Calculated properties

[MACE-MPA-0 (machine-learned potential)] Tl4GeSnF12 (P-3m1): V/N = 17.8 Å3/atom
[SevenNet-0 (machine-learned potential)] orthorhombic vanadium(III) orthophosphate (Cmcm) (remark: not the ground state): V/N = 11.3 Å3/atom; vs measured: volume 10.65 Å³/atom (diffraction)
[PBE] strontium copper zinc germanide (SrCuZnGe2) (I-4m2), +0.75% biaxial strain in the (001) plane: V/N = 20.0 Å3/atom
[PBE+D3(BJ)] Mo2SSe3 (P3m1): V/N = 19.1 Å3/atom
[PET-OMat-S (machine-learned potential)] rock-salt titanium(IV) carbide, +1.5% biaxial strain in the (001) plane: V/N = 10.4 Å3/atom; vs measured: unstrained TiC (Fm-3m): volume 10.13 Å³/atom (diffraction)
[PET-OMAD-S (machine-learned potential)] GeSi5 (P3m1), at 1 GPa: V/N = 20.2 Å3/atom
[GFN1-xTB (tight binding)] gallium aluminum arsenide (GaAlAs2) (Cm), -1.6% uniaxial strain along [100]: V/N = 22.6 Å3/atom
[PBEsol] lanthanum iridium germanide (LaIrGe3) (I4mm), +1% biaxial strain in the (001) plane: V/N = 19.8 Å3/atom
[PBE+U] MnAs2F12 (I-42d): V/N = 15.3 Å3/atom
[SevenNet-0 (machine-learned potential)] Ge5Si3 (P3m1), -0.8% uniaxial strain along [1-100]: V/N = 22.2 Å3/atom
[PET-MAD-S 1.6 (machine-learned potential)] tungsten chromium oxide (WCrO6) (P4/mmm), at 3 GPa: V/N = 12.6 Å3/atom
[PET-OMAD-S (machine-learned potential)] MgAg2Al (Fm-3m): V/N = 16.6 Å3/atom
[PBE] hcp Mg (P63/mmc), started as hcp: V/N = 22.8 Å3/atom; vs measured: volume 23.24 Å³/atom (diffraction)
[LDA] lead zirconium nitride (PbZrN2) (P3m1), at 6 GPa: V/N = 17.3 Å3/atom
[PBEsol] Mg-Ag-Cd compound Mg2AgCd (Fm-3m), +1% uniaxial strain along [111]: V/N = 19.0 Å3/atom
[PBE] tantalum titanium silicide (TaTiSi2) (Cmmm), -3% biaxial strain in the (001) plane: V/N = 14.9 Å3/atom
[PW91] indium lithium fluoride (InLi2F3) (Immm), at 4.5 GPa: V/N = 12.1 Å3/atom
[r2SCAN] zirconium vanadium phosphide (ZrVP) (Pnma), -0.5% biaxial strain in the (100) plane: V/N = 15.2 Å3/atom; vs measured: unstrained ZrVP (Pnma): volume 15.39 Å³/atom (diffraction)
[PBEsol] GaSe (I4/mcm): V/N = 22.2 Å3/atom; vs measured: GaSe (P63/mmc): volume 24.24 Å³/atom (diffraction)
[BLYP] cobalt vanadium selenide (CoVSe4) (Cmmm): V/N = 21.6 Å3/atom
[PBEsol] hexagonal niobium disilicide: V/N = 14.4 Å3/atom; vs measured: volume 14.60 Å³/atom (diffraction)
[PET-MAD-S 1.6 (machine-learned potential)] Pt-Ga-Sn compound Pt2Ga3Sn (R3m): V/N = 18.7 Å3/atom
[r2SCAN] aluminium nitride (AlN) (Fm-3m): V/N = 8.3 Å3/atom; vs measured: AlN (P63mc): volume 10.43 Å³/atom (diffraction)
[PET-OMat-S (machine-learned potential)] Fe-Pt-Ni compound Fe3Pt2Ni5 (C2/m): V/N = 11.7 Å3/atom
[PET-OMat-S (machine-learned potential)] Ca5ZnO6 (P-6m2): V/N = 16.0 Å3/atom
[SevenNet-0 (machine-learned potential)] AgHgAsS3 (Cc), -0.8% biaxial strain in the (010) plane: V/N = 23.8 Å3/atom; vs measured: unstrained AgHgAsS3 (Cc): volume 21.86 Å³/atom (diffraction)
[PET-OMat-S+D3(BJ) (machine-learned potential)] Ga4TeSe3 (P3m1): V/N = 25.7 Å3/atom
[PBEsol] Sn2GeTe3 (P-3m1): V/N = 29.3 Å3/atom
[PBE] Zn2SeTe (P3m1): V/N = 26.5 Å3/atom
[PBEsol] zirconium tin sulfide (ZrSn3S8) (R-3m): V/N = 23.1 Å3/atom
[MACE-MPA-0+D3(BJ) (machine-learned potential)] barium calcium titanium oxide (Ba2CaTi3O9) (P4/mmm): V/N = 12.4 Å3/atom
[PET-OMat-S (machine-learned potential)] platinum monosilicide (PtSi) (P213): V/N = 15.4 Å3/atom; vs measured: PtSi (Pnma): volume 14.95 Å³/atom (diffraction)